First-principles data

Task: estimate the DFT-HSE06 result for Zr<sub>2</sub>FeIn (#123).
Answer: theoretical band gap 0.00 eV

Task: estimate the rev-vdW-DF2 result for MgCu<sub>2</sub>SiSe<sub>4</sub> (#121).
Answer: formation enthalpy -0.53 eV/atom

Task: estimate the MS-B86bl result for Ca<sub>3</sub>FeNb<sub>2</sub>O<sub>9</sub> (#164) (at 12 GPa).
Answer: net magnetization 0.00 μ_B/atom

Q: What does AK13 give for SrCu<sub>2</sub>GeS<sub>4</sub> (#121)?
A: The median optical excitation energy is 6.354 eV.

Task: estimate the HISS result for Cd<sub>2</sub>FeHgTe<sub>4</sub> (#25) (+1.5% uniaxial strain along [010]).
Answer: net magnetization 0.00 μ_B/atom

Q: What does sX-LDA give for K<sub>5</sub>CuAs<sub>2</sub> (#166) (remark: doubtful)?
A: The direction-averaged hole mass m<sub>h</sub> (harmonic mean) is 1.356 mₑ.

Q: What does SevenNet-0 (machine-learned potential) give for Ca<sub>2</sub>LuRuO<sub>6</sub> (#12)?
A: The bulk elastic modulus is 145 GPa.

Task: estimate the rev-vdW-DF2 result for ScSe (P63/mmc) (on the lattice of ScTe) (remark: doubtful).
Answer: ⟨v<sub>F</sub>⟩ 2.300 10⁵ m/s

Task: estimate the vdW-DF2 result for Mn<sub>3</sub>FePd<sub>4</sub> (#10) (-1% biaxial strain in the (001) plane).
Answer: net magnetization 1.94 μ_B/atom

Q: What does DFT-PBEsol give for FeCu<sub>2</sub>Au (#166) (on the lattice of FePd2Au)?
A: The net magnetization is 0.73 μ_B/atom.

Q: What does DFT-r2SCAN give for In3Al2B3P8 (P222) (+2% biaxial strain in the (010) plane, other dimensions held)?
A: The mean distance to the closest neighbouring atom is 2.207 angstrom, the d<sub>min</sub>(P–first shell) is 2.038 angstrom and the maximum distance from P to its first-shell neighbors is 2.504 angstrom.

Task: estimate the DFT-PBEsol result for Co<sub>3</sub>GeTe<sub>4</sub> (#121) (spins ferromagnetic).
Answer: near-Fermi-level density of states (DOS, window half-width ≈ 0.4 eV) 1.006 states/eV per atom, spin polarization P close to the Fermi level -4.09 % and largest on-site spin moment 0.959 μB

Task: estimate the r2SCANh result for stannite-type Cu<sub>2</sub>CdSnS<sub>4</sub> (-1% uniaxial strain along [100]).
Answer: theoretical band gap 1.04 eV
When unstrained Cu2CdSnS4 (I-42m) is measured, the band gap is 1.45 eV.

Q: What does GFN1-xTB (tight binding) give for WSeS (#44) (remark: doubtful: it relaxed to a cell whose proportions differ from the given one's by over 8%)?
A: The volume is 17.9 A^3/atom.

Q: What does SCAN+rVV10 give for In<sub>3</sub>NAs<sub>2</sub> (#156) (at 1 GPa)?
A: The near-Fermi-level density of states (DOS, window half-width ≈ 0.4 eV) is 0.108 states/eV per atom.

Q: What does SevenNet-l3i5 (machine-learned potential) give for Na<sub>2</sub>Zn<sub>2</sub>AsP (#115)?
A: The formation enthalpy is -0.28 eV/atom.

Task: estimate the DFT (LDA) result for InAl2As3 (Imm2).
Answer: theoretical band gap 1.12 eV

Q: What does DFT-PBEsol give for Nb<sub>2</sub>Ir<sub>3</sub>Zn (#123)?
A: The formation enthalpy is -0.45 eV/atom.

Q: What does DFT-HSE06 give for Y<sub>4</sub>N<sub>2</sub>STe<sub>2</sub> (#12) (-1.6% uniaxial strain along [001])?
A: The theoretical band gap is 1.54 eV.

Q: What does DFT-HSE06 give for NiCuAl4 (C2/m)?
A: The near-Fermi-level density of states (DOS, window half-width ≈ 0.2 eV) is 0.284 states/eV per atom.

Task: estimate the MACE-MPA-0 (machine-learned potential) result for Ru<sub>4</sub>Ni<sub>5</sub> (#139).
Answer: c<sub>44</sub> 134.8 GPa, Poisson's ratio (Hill) 0.288, polycrystalline P-wave velocity 6.019 km s⁻¹, polycrystalline shear wave velocity 3.282 km s⁻¹ and θ<sub>D</sub>^el 470.7 K

Q: What does GW (G₀W₀@PBE) give for BaPd<sub>2</sub>S<sub>4</sub> (#11) (+1.6% biaxial strain in the (001) plane)?
A: The theoretical band gap is 1.64 eV.

Task: estimate the AM05 result for CaPdSn<sub>6</sub> (#123).
Answer: volume 27.6 A^3/atom

Q: What does DFT (LDA) give for IrAl2 (Fm-3m) (+2% uniaxial strain along [111], other dimensions held)?
A: The theoretical band gap is 0.00 eV.

Task: estimate the DFT-r2SCAN result for SrCu6F8 (R-3) (+0.75% biaxial strain in the (0001) plane).
Answer: CBM effective mass 1.08 mₑ

Task: estimate the DFT-r2SCAN result for Ni<sub>4</sub>Al<sub>3</sub> (#139).
Answer: formation enthalpy -0.41 eV/atom

Task: estimate the DFT-r2SCAN result for MgLuNi4 (F-43m).
Answer: near-Fermi-level density of states (DOS, window half-width ≈ 0.2 eV) 0.766 states/eV per atom

Task: estimate the r2SCAN+rVV10 result for Ta2WVTe8 (P3m1) (+0.8% biaxial strain in the (0001) plane).
Answer: largest on-site spin moment 1.312 μB and average in-plane normal stress (+ tensile, − compressive) 0.942 GPa

Task: estimate the MACE-MPA-0 (machine-learned potential) result for stishovite (SiO<sub>2</sub>).
Answer: formation enthalpy -2.78 eV/atom
Experiment gives it a formation enthalpy of -874.4 kJ/mol, or -3.0207 eV/atom (stishovite, 298 K).

Task: estimate the r2SCAN+D3(BJ) result for monoclinic In4SSeTe4 (Cm).
Answer: volume 29.3 A^3/atom

Task: estimate the DFT-r2SCAN result for AgCd<sub>2</sub>InSe<sub>4</sub> (#8).
Answer: mass density 5.551 g/cm^3, mean distance to the closest neighbouring atom 2.607 angstrom, a 15.84 angstrom, cell parameter along the b axis 4.316 angstrom, unit-cell parameter c 7.496 angstrom and β (conventional cell) 117.0 °

Q: What does DFT-PBEsol give for CsGaTe<sub>2</sub> (#40)?
A: The lowest zone-center optical phonon frequency (negative if imaginary) is 19.03 cm-1.